DFT results

## TiTaC2 (P-6m2)
DFT-PBE results
electronic density of states near the Fermi level (within about 0.2 eV): 0.291 states/eV per atom
Fermi-surface average of v_F: 6.003 10⁵ m/s

## CaCl2 (Fm-3m, no. 225)
SCAN results
theoretical electronic band gap: 5.37 eV
measured: CaCl2 (Pnnm): band gap = 10.5 eV (single crystal, XPS and quantum yield)

## B6N5P (Cm, no. 8), biaxially strained by +2.4% in the (001) plane
GFN1-xTB (tight binding) results
remark: doubtful
average electron effective mass: 1.98 m₀

## MoSn2S2Se4 (P-3m1, no. 164)
DFT-PBEsol results
electronic density of states near the Fermi level (within about 0.2 eV): 0.228 states/eV per atom

## NbWS2Se2, sheet
DFT-PBEsol results
theoretical electronic band gap: 0.00 eV

## ordered Sc0.6Al0.4N (R-3m, no. 166), biaxially strained by -1.5% in the (0001) plane
DFT-PBEsol results
theoretical electronic band gap: 0.26 eV

## tetragonal GeO2, biaxially strained by -2% in the (001) plane
HSE06@PBE results
theoretical electronic band gap: 3.17 eV
measured: unstrained GeO2 (rutile, P42/mnm): band gap = 4.68 eV (10 K, optical absorption)

## ordered Sn0.125Ge0.125Si0.75 (Amm2, no. 38)
DFT-PBE results
V/N: 22.5 Å³/atom

## SrGa2 (P6/mmm, no. 191), uniaxial [1-100] strain of -4.5%
rev-vdW-DF2 results
lowest Γ-point phonon frequency excluding acoustic modes (imaginary reported as negative): 61.58 1/cm

## OsPAs (Pmn21, no. 31), at 8 GPa
GW (G0W0 from PBE) results
theoretical electronic band gap: 1.04 eV

## Ba2ZrSnO6 (P4/mmm, no. 123), +2.4% biaxial strain parallel to (001), zero out-of-plane strain
HSE06@PBE results
theoretical lowest direct band-gap energy E_dir: 3.919 eV
measured: unstrained BaZr0.5Sn0.5O3 (alloy, Pm-3m): band gap = 4.2 eV (UV-vis diffuse reflectance at room temperature)

## AuTlSe2 (I-4m2, no. 119), biaxially strained by -0.5% in the (001) plane
DFT-PBEsol results
V/N: 24.3 Å³/atom

## Ge2Sn9C (P3m1, no. 156)
rev-vdW-DF2 results
formation energy per atom: 0.43 eV/atom

## Ca2TiMnO6 (P4/mmm, no. 123)
r²SCAN+rVV10 results
remark: not the ground state
magnetization M: 0.30 μB per atom

## Ni6MgAlC2 (P4/mmm, no. 123)
LAK results
electronic density of states near the Fermi level (within about 0.2 eV): 0.535 states/eV per atom

## RbZn4As3 (P4/mmm, no. 123), +1.5% biaxial strain parallel to (001), zero out-of-plane strain
PET-OMat-S (machine-learned potential) results
remark: without LO-TO splitting
highest-frequency Γ mode without LO–TO splitting: 206 1/cm

## Zn5Se2Te3 (R3m)
Stillinger-Weber (force field) results
C44: 26.49 GPa
VRH Poisson's ratio: 0.319
aggregate compressional wave velocity V_P: 4.542 km/s
polycrystalline shear wave velocity: 2.341 km/s
θ_D from the mean sound velocity: 263.0 K

## 1T-SnSe2 (P-3m1, no. 164), +1.5% [1-100] uniaxial strain, lateral dimensions fixed
MACE-MPA-0+D3(BJ) (machine-learned potential) results
lowest Γ-point phonon frequency excluding acoustic modes (imaginary reported as negative): 115.2 1/cm

## TaNbO5 (Pm, no. 6), at 8 GPa
DFT (LDA) results
remark: doubtful
longest Ta bond length in the first coordination shell: 2.066 angstrom

## WFeCo3Cu3 (P-4m2)
DFT (LDA) results
electronic density of states near the Fermi level (within about 0.2 eV): 0.958 states/eV per atom
spin polarization near the Fermi level: -46.44 %
largest local spin magnetic moment μ_spin: 2.671 Bohr magnetons

## L21 TiRu2Al
DFT (r2SCAN) results
electronic density of states near the Fermi level (within about 0.2 eV): 0.857 states/eV per atom
Fermi-surface average of v_F: 3.450 10⁵ m/s
modulus of rigidity (Hill average): 101.3 GPa
Young's modulus E in the Hill approximation: 264.7 GPa
C11: 365.8 GPa
C12: 159.9 GPa

## RuIrCo2 (C2/m), +0.8% uniaxial strain along [010]
DFT-PBEsol results
electronic density of states near the Fermi level (within about 0.2 eV): 1.454 states/eV per atom
Fermi-surface average of v_F: 3.287 10⁵ m/s
spin polarization near the Fermi level: -8.38 %
largest local spin magnetic moment μ_spin: 1.273 Bohr magnetons

## KLiBi2O6 (R3m)
SevenNet-0 (machine-learned potential) results
V/N: 15.7 Å³/atom

## α-AlF3
DFT (LDA) results
average electron effective mass: 0.54 m₀

## Mg2MnOsO6 (P21/c, no. 14)
DFT (r2SCAN) results
largest local spin magnetic moment μ_spin: 3.810 Bohr magnetons

## ordered LiGaSe0.5Te1.5 (Fmm2, no. 42)
DFT-PBEsol results
V/N: 24.4 Å³/atom

## HfSSe (P3m1, no. 156), biaxially strained by +0.5% in the (0001) plane
PBE+D3(BJ) results
V/N: 23.0 Å³/atom

## 3R-TaS2
r²SCAN+rVV10 results
V/N: 19.6 Å³/atom
measured: TaS2 (Fmm2): volume = 35.06 Å³/atom (diffraction)

## P2TeO8 (Pnnm, no. 58), P21/c symmetry prior to optimization
DFT (LDA) results
remark: doubtful: the gap is so narrow that the bands may be crossed or inverted
theoretical electronic band gap: 0.03 eV

## Na3P (Fm-3m, no. 225)
DFT-PBEsol results
theoretical electronic band gap: 0.64 eV

## HfNb2N3 (P-3m1), at 2.5 GPa
DFT-PBEsol results
theoretical electronic band gap: 0.00 eV

## TiMoN2 (P63/mmc, no. 194), biaxially strained by +2% in the (0001) plane
DFT-PBEsol results
electronic density of states near the Fermi level (within about 0.2 eV): 0.457 states/eV per atom